According to r2SCAN+D3(BJ), ordered PtSe1.75Te0.25 [Cm] has a shortest Pt nearest-neighbour distance of 2.509 angstrom and a longest center-to-vertex distance in the Pt coordination polyhedron of 2.641 angstrom.
At the RPBE level, a 2D sheet of CaI8Pb3 (+3% biaxial strain in its plane) shows an E_strain of 6.469 meV per atom and an average in-plane stress (tensile positive) of 0.492 N/m.
According to Stillinger-Weber (force field), Cd3Hg3SSe5 [P3m1] has an incompressibility of 54 GPa.
At the PBEsol level, K2NiF4-type MnO4Sr2 (-1% uniaxial strain along [110]) shows a V/N of 12.5 Å³/atom. In the lab, unstrained MnO4Sr2 (I4/mmm) shows a volume of 12.80 Å³/atom (diffraction).